DFT results

formula	symmetry	experiment	functional	remark	ΔH$_{f}$ [eV atom⁻¹]
BaSrHf2O6	R3m	-	PBEsol	doubtful	-3.40
titanium disilicide (TiSi$_{2}$)	Fm-3m, no. 225	TiSi2 (Fddd): formation enthalpy -160 kJ/mol (mass spectrometry)	PW91	doubtful: it includes the strain energy of another functional's geometry	0.15
Mg$_{2}$Lu	P6$_{3}$/mmc, no. 194	-	PBEsol	-	0.04
Cs4ZnHgCl8	Pm	-	LDA	doubtful: it includes the strain energy of another functional's geometry	-1.73
ordered In₀.₂₅Ga₀.₂₅Al₀.₅N	Cm, no. 8	-	PET-OMat-S (machine-learned potential)	-	-0.78
Sn$_{3}$SiO$_{8}$	Immm, no. 71	-	r2SCAN	-	-2.06
CoNiSi$_{2}$Ge$_{2}$	R-3m, no. 166	-	PBEsol	-	-0.37
MgTi$_{2}$O$_{4}$	I4/mmm, no. 139	-	PBE	-	-2.21
Ba$_{3}$ZrNb$_{2}$O$_{9}$	Cmmm, no. 65	-	PBEsol	-	-3.14
ThCoAl$_{4}$	Cmcm, no. 63	-	r2SCAN	-	-0.48
MnFePt$_{6}$	P4/mmm, no. 123	-	r2SCAN	-	-0.42
CdZn$_{3}$S$_{2}$Se$_{2}$	R3m, no. 160	-	PBEsol	-	-0.69
GdYN$_{2}$	P4/mmm, no. 123	-	PBEsol	-	-1.82
W$_{2}$MoO$_{9}$	Cmmm, no. 65	-	PW91	-	-2.20
GaScN$_{2}$	P3m1, no. 156	-	PET-OMAD-S (machine-learned potential)	-	-1.11
scandium(III) nitride (ScN)	P-6m2, no. 187	ScN (Fm-3m): formation enthalpy -285 kJ/mol (298 K)	PBE	-	-1.42
HfAg$_{3}$C	Pm-3m, no. 221	-	MACE-MPA-0 (machine-learned potential)	-	0.93
Hf$_{13}$Cr$_{6}$Fe$_{7}$	R-3m, no. 166	-	PBE	-	-0.09
Zr2VN	P63/mmc	-	MACE-MPA-0 (machine-learned potential)	-	-0.70
AlB$_{3}$N$_{3}$P	Pmm2, no. 25	-	PBE+D3(BJ)	-	-0.54
CaPbZr$_{2}$O$_{6}$	P4mm, no. 99	-	SevenNet-0 (machine-learned potential)	-	-2.81
La$_{2}$Sc$_{3}$N$_{5}$	Immm, no. 71	-	PBEsol	-	-1.67
CoRu$_{3}$Si$_{4}$	Pm, no. 6	-	PET-OMat-S (machine-learned potential)	-	-0.54
Li$_{2}$BiAsF$_{12}$	P-1, no. 2	-	r2SCAN	-	-2.47